Compound & Symmetry & Theory & Remark & Formation energy from the elements [eV/atom] & experimental value \\
\hline
PbSnSTe & R3m & PBE & - & -0.39 & - \\
beta-CsPbI3 & - & PBEsol & doubtful: it includes the strain energy of another functional's geometry & -1.17 & CsPbI3 (Pnma): formation enthalpy = -538.9 kJ/mol (solution calorimetry in DMSO) \\
ordered BeCd0.5Zn0.5TeSe & Cm & PBEsol & - & -0.48 & - \\
Sb3As & R3m & PW91 & - & 0.01 & - \\
ordered Ba0.5Sr0.5TiO3 & Fm-3m & PBEsol & - & -3.24 & - \\
barium tungsten oxide (Ba3W2O9) & R-3c & WC & doubtful: it includes the strain energy of another functional's geometry & -2.72 & - \\
Be2LaScO5 & Cc & PBEsol & - & -3.15 & - \\
MoSeS & C2/m & LDA & - & -0.90 & - \\
tantalum hafnium titanium silicide (Ta3HfTi4Si8) & Pmm2 & PBE & - & -0.40 & - \\
CsTeO4 & I4_1/amd & r2SCAN & - & -0.83 & - \\
GeSiN2O & Cc & LAK & doubtful: it includes the strain energy of another functional's geometry & -1.30 & - \\
Au4CuAgSn6 intermetallic & P3m1 & LDA & doubtful: it includes the strain energy of another functional's geometry & -0.15 & - \\